Computed values

Q: What does WC give for AlNbO4 (P2/c)?
A: The cell volume per atom is 10.1 A^3/atom.

Task: estimate the PET-OMat-S (machine-learned potential) result for monoclinic PdNi$_3$GeSi$_3$ (Pm, monoclinic).
Answer: formation energy -0.42 eV per atom

Q: What does LDA give for hexagonal ZrWC$_2$ (P-6m2, hexagonal) ((0001)-plane biaxial strain: +2.4%)?
A: The near-Fermi-level density of states (DOS, window half-width ≈ 0.2 eV) is 0.643 states/eV per atom and the average electron speed at the Fermi level is 2.938 10⁵ m/s.

Task: estimate the r2SCAN+rVV10 result for tetragonal FeNiO$_2$ (P4/mmm, tetragonal) ((001)-plane biaxial strain: -2.25%).
Answer: near-Fermi-level density of states (DOS, window half-width ≈ 0.2 eV) 0.651 states/eV per atom, average electron speed at the Fermi level 1.509 10⁵ m/s, spin polarization around the Fermi energy -99.99 % and maximum local spin moment 3.796 μ_B

Task: estimate the PBE0@PBE result for thortveitite-type Cd$_2$As$_2$O$_7$.
Answer: theoretical E$_g$ 4.14 eV

Task: estimate the rSCAN result for cubic SrHfO3 (Pm-3m) (at 4 GPa).
Answer: cell volume per atom 13.5 A^3/atom

Task: estimate the PBE+U result for Cr4CdSb3O12 (Im-3).
Answer: formation energy -1.82 eV per atom

Q: What does CHGNet 0.3.0+D3(BJ) (machine-learned potential) give for tetragonal Cd$_2$SeS (P-4m2, tetragonal) (remark: without LO-TO splitting)?
A: The highest phonon wavenumber at q = 0 (without LO–TO splitting) is 223 cm^-1.

Task: estimate the PBEsol result for PtNi3Ge4 (Cmmm).
Answer: maximum first-shell bond length around platinum 3.074 Å

Q: What does EAM (force field) give for trigonal MoWNi (P3m1, trigonal)?
A: The c$_{44}$ is 41.00 GPa, the Hill-averaged Poisson ratio is 0.355, the polycrystalline longitudinal sound velocity is 3.827 km/s, the v$_t$ (polycrystal) is 1.814 km/s and the Debye temperature (elastic) is 243.6 K.

Q: What does PBE give for cubic TmYAg$_2$ (Fm-3m, cubic) ((111)-plane biaxial strain: -0.75%)?
A: The unit-cell edge length a is 7.273 Å, the mass per unit volume is 8.176 g/cm³, the average nearest-neighbor distance is 3.140 Å, the shortest Y nearest-neighbour distance is 3.140 Å, the maximum first-shell bond length around yttrium is 3.178 Å and the relative change in the (111) interplanar spacing is 0.633 %.

Q: What does r2SCAN give for Be2ZnCl6 (C222)?
A: The electron band mass is 0.69 m₀.

Task: estimate the LDA result for Al (Fm-3m) (at 4 GPa).
Answer: near-Fermi-level density of states (DOS, window half-width ≈ 0.2 eV) 0.380 states/eV per atom, average electron speed at the Fermi level 14.90 10⁵ m/s, free-carrier plasma energy averaged over all directions 12.55 eV and (ρλ)_avg over directions 4.921 10⁻¹⁶ Ω m²
Experimentally, Al (Fm-3m) at ambient pressure has a plasma energy of 12.5 eV (298 K, intraband Drude strength, optical) and a product of resistivity and mean free path of 7.6 10⁻¹⁶ Ω m² (single crystal, by Fuchs' model, residual resistivity against thickness).

Q: What does PET-OMat-S (machine-learned potential) give for Sr2ZnP2 (Ibam)?
A: The modulus of rigidity (Hill average) is 25.48 GPa and the VRH Young's modulus is 65.03 GPa.

Task: estimate the GFN1-xTB (tight binding) result for rhombohedral Sn$_3$Si$_7$ (R3m, rhombohedral).
Answer: c$_{44}$ 26.42 GPa, Hill-averaged Poisson ratio 0.301, empirically predicted hardness H$_V$ 4.830 GPa, polycrystalline longitudinal sound velocity 5.502 km/s, v$_t$ (polycrystal) 2.938 km/s and Debye temperature (elastic) 335.2 K

Task: estimate the PBEsol result for anhydrite II (CaSO$_4$) (-2.4% biaxial strain in (001), no Poisson relaxation).
Answer: lowest zone-center optical phonon frequency (negative if imaginary) 61.60 cm^-1, average ε$_∞$ 2.800 and long-wavelength index of refraction (isotropic average) 1.673
Experimentally, unstrained CaSO4 (anhydrite, Cmcm) has an electronic permittivity of 2.5 (polycrystal, optical frequencies) and a refractive index of 1.59.